Calculated properties

formula	symmetry	system	method	remark	result	expt.
γ-titanium aluminide	-	-	LDA	-	enthalpy of formation -0.41 eV/atom	formation enthalpy -72.7 kJ/mol
Ca<sub>2</sub>Fe<sub>2</sub>O<sub>5</sub> (dicalcium ferrite)	No. 62	-	BLYP	-	a 5.554 Å; lattice parameter b 14.954 Å; lattice constant c 5.620 Å	a = 5.425, b = 14.784, c = 5.593 Å (300 K, diffraction, on the paper's own axes)
eta-AuSn<sub>4</sub>	No. 68	-	AM05	-	enthalpy of formation -0.11 eV/atom	AuSn4 (η, PtSn4 type, Aea2): formation enthalpy -39.5 kJ/mol
Li<sub>2</sub>MoO<sub>4</sub> (lithium molybdate)	No. 148	-	revPBE	-	static relative permittivity 5.8	static permittivity 5.61 (rhombohedral R-3, ceramic, microwave frequency, cold sintered, 95.7% dense)
half-Heusler titanium nickel tin	-	-	HSE06	-	enthalpy of formation -0.58 eV/atom	-
OsO<sub>4</sub> (osmium tetroxide)	No. 15	-	vdW-DF3-opt2	-	average volume per atom 15.6 A^3/atom	OsO4 (C2): volume 16.43 Å³/atom (diffraction)
Cr5Ge3	I4/mcm	-	r²SCAN	-	average volume per atom 14.7 A^3/atom	-
orthorhombic silicon diselenide	-	-	r²SCAN	-	atomization energy per atom 3.76 eV/atom	SiSe2 (phase not stated): cohesive energy 3.61 eV per atom (heats of formation)
antifluorite Mg2Sn	Fm-3m	-	AM05	-	a 6.756 Å	a = 6.765 Å (300 K)
CuAl<sub>2</sub>O<sub>4</sub> (copper aluminate)	No. 227	-	BLYP	-	magnetic moment 0.14 μB/atom	-
rock-salt lithium iodide	-	-	rev-vdW-DF2	-	elastic stiffness constant C<sub>33</sub> 39.7 GPa; elastic stiffness constant C<sub>44</sub> 15.5 GPa; elastic stiffness constant C<sub>66</sub> 15.5 GPa	C44 14.07 GPa (NaCl structure, single crystal, 298 K, adiabatic, ultrasonic)
dhcp La	P63/mmc	-	LAK	-	modulus of elasticity in shear (isotropic) 13.6 GPa; E<sub>iso</sub> 34.3 GPa; ν<sub>iso</sub> 0.266; elastic stiffness constant C<sub>11</sub> 45.5 GPa; elastic stiffness constant C<sub>12</sub> 19.4 GPa; elastic stiffness constant C<sub>13</sub> 10.5 GPa	shear modulus 14.9 GPa (dhcp), Young's modulus 38.4 GPa (hcp), Poisson's ratio 0.288 (A3 (hexagonal))
rock-salt zirconium carbide	-	-	optB88-vdW	-	enthalpy of formation -0.97 eV/atom	formation enthalpy -45 kcal/mol (NaCl type)
α-diniobium carbide	No. 62	-	LAK	-	average volume per atom 14.4 A^3/atom	-
LaNiO2	P4/mmm	-	GGA-PBE	-	spin magnetic moment μ<sub>S</sub> on the nickel atom 0.68 μ_B	-
Li-Al compound Li<sub>3</sub>Al<sub>2</sub>	No. 166	-	optB86b-vdW	-	average volume per atom 16.1 A^3/atom	-
Cs2TeI6	Fm-3m	on the r2SCAN+rVV10 structure	r2SCAN+rVV10 with independent particles and HSE06's gap, where absorption reaches 1 per μm	by direct transitions alone, 0.36 eV above the indirect gap	computed optical bandgap 2.13 eV	band gap 1.5 eV (indirect)
palmierite-type strontium phosphate	-	-	PBE0	-	a 5.405 Å; lattice constant c 19.806 Å	a = 5.378, c = 19.754 Å (diffraction)
C14 LaOs<sub>2</sub>	-	-	LDA	-	average volume per atom 18.3 A^3/atom	LaOs2 (Fd-3m): volume 19.29 Å³/atom (diffraction)
2H-WSe2	P63/mmc	-	r²SCAN	-	atomization energy per atom 4.96 eV/atom	cohesive energy 5.13 eV per atom (heats of formation)
Cu3Au-type Pd<sub>3</sub>Pb	-	-	BLYP	-	a 4.212 Å	a = 4.022 Å (ordered Cu3Au type)
rock-salt uranium monoxide	-	-	vdW-DF3-opt2	-	average volume per atom 14.1 A^3/atom	volume 14.89 Å³/atom (diffraction)
FeB-type lanthanum monosilicide	No. 62	-	rVV10	-	enthalpy of formation -0.66 eV/atom	formation enthalpy -130 kJ/mol (298 K)
LiIO<sub>3</sub> (lithium iodate)	No. 173	-	r²SCAN	-	enthalpy of formation -1.00 eV/atom	formation enthalpy -120.31 kcal/mol (298 K)